DFT results

| crystal | space group | system | expt. | functional | remark | result |
|---|---|---|---|---|---|---|
| TiSi₆C₇ | R3m | - | - | rSCAN | - | harmonic average of the effective mass of holes over crystal directions 0.779 mₑ |
| GeTi₂C₂Sn | P3m1 | - | - | SCAN | - | density of states within about 0.2 eV of the Fermi energy 0.385 states/eV per atom |
| Ga2NP | P3m1 | - | - | PET-OMat-S (machine-learned potential) | - | enthalpy of formation -0.21 eV atom⁻¹ |
| barium lanthanum bismuth chloride (BaLaBiCl₈) | C2 | ε_[010] = +2%, uniaxial | - | PET-OMat-S+D3(BJ) (machine-learned potential) | - | V/N 26.3 Å^3/atom |
| In4TeSe2S | Cm | - | - | PBE | - | a-axis length 11.69 angstrom; cell length b 6.904 angstrom; c-axis length 8.240 angstrom; calculated density 5.450 g/cm³; ⟨d_NN⟩ 2.785 angstrom; lattice angle β of the conventional cell 134.6 deg |
| B2 TiCo | Pm-3m | - | - | MACE-MPA-0 (machine-learned potential) | - | relative total energy (P6̄m2 phase taken as zero) -321.5 meV atom⁻¹ |
| indium aluminum antimonide (In₃AlSb₄) | Cm | 33% unlike-species pairs, Cm ordering | - | PBEsol | doubtful: the gap is so narrow that the bands may be crossed or inverted | calculated VBM–CBM gap 0.03 eV |
| Pb2SnCrS6 | Amm2 | - | - | MACE-MPA-0 (machine-learned potential) | - | V/N 28.4 Å^3/atom |
| rubidium potassium platinum iodide (RbKPtI₆) | F4̄3m | - | - | PBEsol | - | a-axis length 11.10 angstrom; calculated density 5.247 g/cm³; ⟨d_NN⟩ 2.948 angstrom |
| mercury barium copper oxide (HgBa₂CuO₄) | P4/mmm | ε_[100] = +1%, uniaxial | unstrained HgBa2CuO4 (P4/mmm): a = 3.878, c = 9.507 Å | PBEsol | - | c-axis length 9.553 angstrom; calculated density 6.976 g/cm³; ⟨d_NN⟩ 2.138 angstrom; shortest Ba–neighbor distance in the first coordination shell 2.693 angstrom; distance from Ba to its farthest first-shell neighbor 2.891 angstrom |
| gallium vanadium carbide (GaVC₂) | R3m | - | - | PBE | - | harmonic average of the effective mass of holes over crystal directions 1.049 mₑ; G_H 64.22 GPa; VRH Young's modulus 170.2 GPa; elastic stiffness c11 280.2 GPa; elastic stiffness c12 127.7 GPa |
| LaScTa2O8 | P2 | - | - | SevenNet-l3i5+D3(BJ) (machine-learned potential) | - | G_H 51.08 GPa; VRH Young's modulus 136.0 GPa; Poisson's ratio (Hill) 0.332; polycrystalline P-wave velocity 5.291 km/s; speed of sound (shear waves, polycrystal) 2.655 km/s; θ_D^el 378.3 K |
| GaCu2Zn | P4/mmm | on the lattice of NiCu2Zn | - | PBE | - | ⟨d_NN⟩ 2.547 angstrom; mean distance d_avg of the 12 nearest atoms from the Ga site 2.572 angstrom |
| Co4SnSb12 | Im-3 | - | - | PBE | - | enthalpy of formation -0.12 eV atom⁻¹ |
| marcasite iron ditelluride | - | uniaxial strain ∥ [010]: -3%, transverse dimensions constant | - | RPBE | doubtful: the gap is so narrow that the bands may be crossed or inverted | calculated direct band gap 0.650 eV |
| zirconium nickel zinc germanide (Zr₂Ni₂ZnGe) | Amm2 | uniaxial strain ∥ [010]: +2%, transverse dimensions constant | - | PBE | - | magnetization M 0.16 μ_B/atom |
| CoAu2AgSn4 | P2/m | -1% uniaxial strain along [010] | - | PBEsol | - | a-axis length 5.422 angstrom; cell length b 4.112 angstrom; c-axis length 7.391 angstrom; calculated density 10.44 g/cm³; ⟨d_NN⟩ 2.652 angstrom; shortest Ag–neighbor distance in the first coordination shell 2.711 angstrom |
| In₃Al₃P₂As₄ | Cm | - | - | PBEsol | - | V/N 24.5 Å^3/atom |
| SnGeSi₂O₈ | Immm | - | - | PBEsol | - | a-axis length 5.760 angstrom; cell length b 6.167 angstrom; c-axis length 6.312 angstrom; calculated density 5.563 g/cm³; ⟨d_NN⟩ 1.831 angstrom |
| Ni₄SiGe₃ | Pm | applied [001]–[010] shear of +2.4% | - | optB88-vdW | - | density of states within about 0.2 eV of the Fermi energy 0.313 states/eV per atom; total energy per atom referenced to zero strain 1.731 meV atom⁻¹; σ_shear 1.651 GPa |
| yttrium scandium aluminum nitride (YSc₂AlN₄) | I4̄m2 | biaxially strained by +0.75% in the (001) plane | - | PBEsol | - | calculated direct band gap 0.290 eV |
| Al₃PAsSb | Cm | biaxially strained by +4.5% in the (001) plane | - | PBEsol | doubtful | orientationally averaged electronic relative permittivity ε_r,∞ 10.80 |
| WS2 | P63/mmc | +2% uniaxial strain along [11-20] | - | PBE+D3(BJ) | - | min. optical phonon freq. at Γ (imag. as negative) 28.13 cm^-1 |
| manganese disulphide | Pa3̄ | - | - | LDA | - | magnetization M 0.33 μ_B/atom |
| Ag6GaSn | Pmm2 | +3% biaxial strain in the (001) plane | - | LDA | - | calculated VBM–CBM gap 0.00 eV |
| manganese gallium aluminum phosphide (Mn₄GaAlP₄) | C2/m | - | - | PBEsol | - | magnetization M 0.17 μ_B/atom |
| Sr3V2O8 | R-3m | +2.4% uniaxial strain along [0001], other dimensions held | - | r²SCAN | - | total energy per atom referenced to zero strain 5.000 meV atom⁻¹; stress along the uniaxial loading direction (positive for tension) 4.551 GPa |
| Si₅C₄Ge | I4̄m2 | ε_[001] = +0.5%, uniaxial | - | MACE-MPA-0 (machine-learned potential) | - | V/N 12.2 Å^3/atom |
| Pt2Ga3 | P-3m1 | - | volume 15.95 Å³/atom (diffraction) | CHGNet 0.3.0 (machine-learned potential) | - | V/N 17.2 Å^3/atom |
| TiSnSe4 | P-3m1 | +1.5% biaxial strain in the (0001) plane, other dimensions held | - | PBE+D3(BJ) | - | total energy per atom referenced to zero strain 3.646 meV atom⁻¹; average in-plane stress (σ_xx + σ_yy)/2 (tensile > 0) 1.944 GPa |
| molybdenum tungsten sulfide (Mo₃WS₈) | Imm2 | biaxially strained by -1% in the (010) plane | - | rev-vdW-DF2 | - | V/N 17.6 Å^3/atom |
| hexagonal-diamond germanium | P6₃/mmc | biaxially strained by -2.4% in the (101̄0) plane | - | PBEsol | - | total energy per atom referenced to zero strain 13.20 meV atom⁻¹; average in-plane stress (σ_xx + σ_yy)/2 (tensile > 0) -3.873 GPa |